Compound	Symmetry	System	Functional	Remark	Result	lab value
Hg$_{2}$CdS$_{3}$	Cc, monoclinic	(13-3) surface plane	r²SCAN+rVV10	-	surface formation energy 0.4 J/m2	-
YNi$_{2}$In	Pmma, orthorhombic	-	revTPSS	-	magnetic moment per atom 0.0 μB per atom	-
AgCr$_{3}$O$_{8}$	C2/m, monoclinic	-	r²SCAN+U	-	largest atomic magnetic moment 2.32 Bohr magnetons; saturation magnetisation μ_0M_s 0.00 T; energy advantage of parallel spin alignment over the best alternative arrangement -4 meV per magnetic atom	-
Na$_{2}$PtSe$_{2}$	Cmc2$_{1}$, orthorhombic	-	HSE06+D3	-	formation energy from the elements -1.0 eV atom⁻¹	-
Zr$_{2}$Rh$_{6}$B	Fm-3m, cubic	-	DFT-r2SCAN	-	magnetic moment per atom 0.0 μB per atom	-
Zr$_{2}$ZnC	Cmcm, orthorhombic	-	DFT-r2SCAN	-	G-modulus 65 GPa; Young's modulus 167 GPa	-
half-Heusler VRuSb	-	-	DFT-r2SCAN	-	cell volume per atom 18 Å³/atom	-
ordered Hg$_{0.2}$Cd$_{0.8}$Te	R3m, rhombohedral	-	G0W0 with spin-orbit coupling	-	theoretical E$_{gap}$ 0.9 eV	Hg0.2Cd0.8Te (alloy, F-43m): band gap = 1.05 eV (300 K, optical transmission)
CuCrTeO$_{6}$	P4$_{2}$nm, tetragonal	-	a search for other structures (r²SCAN, from learned potentials' guesses)	-	relative energy of the lowest competing CSP structure (this crystal = 0) 33 meV per atom	-
Sr$_{2}$P$_{2}$S$_{6}$	P2$_{1}$/c, monoclinic	-	derived from diffusion Monte Carlo on cohesion (with LDA's fixed nodes) and from the RPA on formation and cohesion (on r²SCAN's orbitals)	-	RPA underbinding in the cohesive energy 0.16 eV atom⁻¹	-
FeIn(BO$_{3}$)$_{2}$	R-3, rhombohedral	-	the RPA on the spins' coupling (on r²SCAN+U's orbitals)	-	RPA ferromagnetic stabilization energy -5 meV per magnetic atom	-
Rb$_{2}$ZrTe$_{3}$	P2$_{1}$/c, monoclinic	-	DFT-HSE06	-	theoretical E$_{gap}$ 0.8 eV	-
V$_{5}$Cr	P-3m1, trigonal	-	DFT-r2SCAN	-	cell volume per atom 13 Å³/atom	-
BaAg2MnV2O8	P-3	-	r²SCAN+U	-	formation energy from the elements -2.1 eV atom⁻¹	-
CaAs$_{3}$	P-1, triclinic	-	DFT-r2SCAN	-	magnetic moment per atom 0.0 μB per atom	-
RbMg4Sn3	P4/mmm	(102) surface	DFT-r2SCAN	-	electron work function 3.7 eV	-
V$_{4}$Mo$_{3}$Al	P4/mmm, tetragonal	double counting: fixed, bands: pbesol, kelvin: 600	PBEsol+DMFT at 600 K with a fixed double counting	-	smaller of the magnetic-ion shares of the valence and conduction band edge states in DMFT, taken as 0 when no gap exists or a wide band sets it 0.00 %	-
C40 tantalum disilicide	-	-	the RPA on a reaction (on r²SCAN's orbitals)	-	−ΔE$_{RPA}$ for N$_{2}$ uptake 3.82 eV per molecule	-
Ti$_{2}$SnO$_{6}$	P-31m, trigonal	NM calculation	DFT-r2SCAN	-	cell volume per atom 11 Å³/atom	-
Tc3Co	P63/mmc	(30-31) surface	DFT-r2SCAN	-	electron work function 4.8 eV	-
BiScO4	Cmmm	-	DFT-r2SCAN	-	formation energy from the elements -2.1 eV atom⁻¹	-
Ba$_{6}$N$_{3}$Br$_{2}$Cl	P-3m1, trigonal	-	r²SCAN+rVV10	-	cell volume per atom 28 Å³/atom	-
Fe$_{7}$Al$_{12}$	P-1, triclinic	-	DFT-PBEsol	-	formation energy from the elements -0.3 eV atom⁻¹	-
MgCrVO$_{4}$	Imma, orthorhombic	double counting: following, kelvin: 600	r²SCAN+DMFT at 600 K, paramagnetic	-	E$_{g}$ (DMFT, paramagnetic) 1.2 eV; largest PM-state long-lived site magnetic moment along one axis calculated with DMFT 2.89 Bohr magnetons; largest unscreened (instantaneous) local moment along one axis within DMFT 3.01 Bohr magnetons	-
Ta4GaC3	P63/mmc	-	DFT-r2SCAN	-	G-modulus 158 GPa; Young's modulus 392 GPa	-
Ni$_{3}$Cu	I4/mmm, tetragonal	(111) surface plane	DFT-r2SCAN	-	electron work function 4.6 eV	-
Nd2Zr2O7	Fd-3m	(331) surface	DFT-r2SCAN	-	surface formation energy 1.3 J/m2	-
Ti$_{3}$VMo	R3m, rhombohedral	double counting: fixed, bands: r2scan, kelvin: 600	r²SCAN+DMFT at 600 K with a fixed double counting, paramagnetic	-	E$_{g}$ (DMFT, paramagnetic) 0.0 eV; m*/m$_{band}$ (DMFT) 1.22; Sommerfeld parameter γ per f.u. in dynamical mean-field theory (DMFT) 20.9 mJ/(mol K²); largest PM-state long-lived site magnetic moment along one axis calculated with DMFT 0.45 Bohr magnetons; largest unscreened (instantaneous) local moment along one axis within DMFT 1.96 Bohr magnetons	-
TaVGa	Cmcm, orthorhombic	-	DFT-r2SCAN	-	largest atomic magnetic moment 0.64 Bohr magnetons; saturation magnetisation μ_0M_s 0.00 T; magnitude of the spin polarization at the Fermi level 0.00 %; energy advantage of parallel spin alignment over the best alternative arrangement -6 meV per magnetic atom	-
Na2Al2TeS3	Fmm2	-	derived from r²SCAN and from the RPA on the volume (on PBEsol's orbitals)	-	RPA contraction 1.8 %	-
Li3AlH6	R-3	(11-20) surface	DFT-r2SCAN	may be polar	surface formation energy 1.0 J/m2	-
Ca$_{5}$Ga$_{3}$	I4/mcm, tetragonal	-	DFT-r2SCAN	-	ρ 2.93 g/cm³; E$_{hull}$ (compound itself excluded from the hull) 6 meV per atom; cohesive energy E$_{c}$ 2.81 eV atom⁻¹; electronic density of states at the Fermi level N(E$_{F}$) 0.54 per eV per atom	-